Rb₄CuO₂I₂ (Ibam) | r2SCAN+rVV10 | formation energy -1.4 eV/atom
BeAlMoO₄ (Pnma) | r2SCAN+U | largest local moment 1.76 μ_B | saturation magnetisation μ_0M_s 0.00 T | FM stabilisation energy against the most favourable competing order -16 meV per magnetic atom
D019 WIr₃ | r²SCAN | density 21.86 g/cm^3 | cohesion energy 7.70 eV/atom | density of states at the Fermi energy 0.50 per eV per atom
Na₇O₂Cl₃ (I4/mmm) | HSE | calculated Eg (direct) 3.58 eV
MnIn₃As₄ (P4̄3m) | GGA-PBE | largest local moment 3.61 μ_B | saturation magnetisation μ_0M_s 0.21 T | modulus of the electron spin polarization P(EF) 100 % | FM stabilisation energy against the most favourable competing order 19 meV per magnetic atom
AuP (Cmcm) | HSE | calculated VBM–CBM gap 0.7 eV
HfAl₄C₄ (P3̄m1) | HSE | calculated VBM–CBM gap 0.5 eV
MgNiSn (F4̄3m) | r²SCAN | signed distance to the hull of all other phases (positive above) -10 meV/atom
cubic perovskite CsCaBr3 (Pm-3m) | r2SCAN+rVV10 | calculated VBM–CBM gap 5.2 eV
TiCoBe2Ge (I4/mmm) | r²SCAN | formation energy -0.3 eV/atom
NiUS3 (Pnma) | r²SCAN | largest local moment 1.92 μ_B | saturation magnetisation μ_0M_s 0.25 T | modulus of the electron spin polarization P(EF) 72 % | FM stabilisation energy against the most favourable competing order 5 meV per magnetic atom
GeTe (Cmc2₁) | r2SCAN+rVV10 | bulk modulus B 26 GPa; vs observed: GeTe (R3m): bulk modulus 36.7 GPa (resonant ultrasound spectroscopy at room temperature)
Pd₄Se (P4̄2₁c) | r²SCAN | density 10.60 g/cm^3 | signed distance to the hull of all other phases (positive above) -8 meV/atom | cohesion energy 3.96 eV/atom | density of states at the Fermi energy 0.45 per eV per atom; vs observed: density 10.74 g/cm³ (pycnometry)
PON (I212121) | r2SCAN+rVV10 | formation energy -1.3 eV/atom; vs observed: PON (alloy, I-42d): formation enthalpy -371.7 kJ/mol, or -1.284 eV/atom (298 K, high-temperature solution calorimetry in sodium molybdate melt)
Li₂TlCuF₆ (R3̄) | r²SCAN | density 4.68 g/cm^3 | cohesion energy 3.80 eV/atom
ReCl4 (P21212) | r2SCAN+rVV10 | volume per atom 23 Å^3/atom
SrZn(CO₃)₂ (R3̄) | HSE | calculated Eg (direct) 6.74 eV | density 3.88 g/cm^3
CaCu5-type LaCo₅ (P6/mmm), double counting: fixed, kelvin: 600 | PBEsol+DMFT at 600 K with a fixed double counting | magnetic-ion contribution to the states at the poorer edge of the DMFT gap (0 if there is no gap or a wide band sets it) 0.0 %
MnNi₂P₂ (P3̄m1) | r2SCAN+rVV10 | formation energy -0.5 eV/atom
Ir3SeBr7 (P3m1) | HSE | calculated Eg (direct) 2.38 eV
HfTiO₄ (C2/c) | r2SCANh | calculated VBM–CBM gap 4.5 eV; vs observed: HfTiO4 (orthorhombic, Pbcn): optical gap 3.42 eV (film, annealed, indirect allowed transition, XPS Hf:Ti 0.38:0.62, optical absorption)
FeTaO₄ (I4₁md) | r2SCAN+rVV10 | maximum altermagnetic spin splitting 0.86 eV | mean altermagnetic spin-splitting energy ⟨ΔE⟩ 0.183 eV
CsLaCd₂Te₄ (P3m1) | HSE | calculated Eg (direct) 1.94 eV
AuNbI₆ (C2/m) | r2SCAN+rVV10 | calculated VBM–CBM gap 0.5 eV
ZnIrF₇ (C2/m) | GGA-PBE | volume per atom 18 Å^3/atom
NaNi4O4F (I4/mmm) | r2SCAN+rVV10 | volume per atom 9 Å^3/atom
TlAcSe₂ (R3̄m) | HSE06 with spin-orbit coupling | Eg,dir − Eg (HSE06+SOC) 0.00 eV | decrease in the HSE06 bandgap on including SOC 0.16 eV
CuZnFe4O8 (Cm) | r2SCAN+U | density 5.35 g/cm^3 | signed distance to the hull of all other phases (positive above) 28 meV/atom
YMnNi₄ (F4̄3m) | r²SCAN | magnetization M 0.9 μB per atom
KTaBr₆ (F4̄3m) | r2SCAN+rVV10 | volume per atom 35 Å^3/atom
BaPt3ZnSi4 (Cmcm) | GGA-PBEsol | density 9.41 g/cm^3 | density of states at the Fermi energy 0.29 per eV per atom
RbBe₂PS (I4mm), gap: G0W0, wavelength: 589, thickness: 500 | r2SCAN with independent particles and G0W0's gap, at long wavelengths | long-wavelength refractive index (IPA) 2.21 | long-wavelength birefringence in the independent-particle approximation 0.083